First-principles data

DFT-HSE06 run on ordered Ga0.75Al0.25P0.25As0.75 in Pc, neutral missing As atom (next to 2 Al and 2 Ga), 32-atom supercell, referenced to the pure elements (remark: doubtful: it includes the strain energy of another functional's geometry) finished: defect formation energy = 2.9 eV
SevenNet-l3i5 (machine-learned potential) run on MoB in I41/amd finished: formation energy from the elements = -0.5 eV atom⁻¹ [experimental value: formation enthalpy = -104 kJ/mol (at 298 K)]
PBEsol+DMFT run on Ca2Nb3O8 in C2/m finished: long-time d-shell moment in the paramagnet (maximum over sites) = 0.361 μ_B, maximum instantaneous local moment of a d shell = 1.443 μ_B
DFT-r2SCAN run on LuRhSn in P31m finished: N(E) within ~0.4 eV of E_F = 0.516 states/eV per atom
DFT (LDA) run on Zr4NiGe in I422, (100) slab, film 6.5 angstroms in thickness (remark: doubtful: it includes the strain energy of another functional's geometry) finished: surface energy = 2.2 J m⁻²
SG4 run on Rh4PdAl5 in P4/mmm, (110) slab, film 6.3 angstroms in thickness finished: work function Φ = 4.7 eV
DFT-PBEsol run on Ba2PdSn6 in P-3m1 finished: lowest q = 0 optical phonon frequency ν_opt (minus sign if imaginary) = 45.34 cm-1
DFT-r2SCAN run on chalcopyrite MgGeP2, In substituting for Ge, 1 out of 10 finished: length of lattice vector a = 5.777 Å, lattice constant c = 10.72 Å, ⟨d⟩ from the doped site to its 4 NNs = 2.527 Å, ΔV_atom/V_atom = 1.349 %
rev-vdW-DF2 run on InBiO4 in P2/c, Zn substituting for In, 1 out of 4 (remark: doubtful: it includes the strain energy of another functional's geometry) finished: substitution energy = 2.5 eV
evGW0@r2SCAN run on ordered Mg0.5Zn0.5S in Pna21, O substituting for S (site 2 of 2), 1 out of 16 finished: calculated widest gap in the density of states around E_F = 4.327 eV, calculated energy separation between the highest filled and lowest empty states = 4.327 eV
DFT-r2SCAN run on Sr2Au3Zn4Al in P-4m2, neutral Au self-interstitial, 30 atoms per supercell finished: maximum host-atom displacement = 2.052 Å
r2SCAN+rVV10 run on Co7Ni2Cu in P3m1, Ru substituting for Co (site 4 of 7), 4.76% Ru doping finished: N(E) within ~0.4 eV of E_F = 0.764 states/eV per atom, near-E_F spin polarization = -56.62 %, total magnetization of the cell = 41.12 μ_B, maximum spin magnetic moment on a single atom = 1.929 μ_B
DFT-PBEsol run on WPt2Si3 in Pmc21 finished: formation energy from the elements = -0.6 eV atom⁻¹
rev-vdW-DF2 run on ordered Hf0.2Ti0.8C in C2/m, (110) slab, film 8.8 angstroms in thickness finished: calculated bandgap = 0.0 eV
DFT-PBEsol run on ordered Sr0.25Ca0.75SnO3 in Pm, neutral missing O atom (site 8 of 8), 40-atom supercell, referenced to the pure elements finished: defect formation energy = 4.3 eV
DFT-r2SCAN run on SrNiH6 in R-3m, (11-20) slab, film 4.7 angstroms in thickness finished: ionization potential = 6.0 eV